iron orthogermanate in Fd3̄m, No. 227 was studied in r2SCAN+U, where its mean atomic volume equals 11 Å3/atom. Experiment gives it a volume of 10.63 Å³/atom (diffraction).

Within HSE06+D3, AsSeI in P2₁/c, No. 14 is found to have a mean atomic volume of 28 Å3/atom. In the lab, it shows a volume of 30.09 Å³/atom (diffraction).

Within r2SCAN+rVV10, Zn4Si2O7(OH)2·H2O in Imm2 is found to have a mean atomic volume of 11 Å3/atom. As measured, it has a volume of 11.46 Å³/atom (70 K, diffraction).

gaspéite (nickel carbonate) was studied in B3LYP, where its mean atomic volume equals 9 Å3/atom. Experimentally, NiCO3 (R-3c) has a volume of 8.98 Å³/atom (diffraction).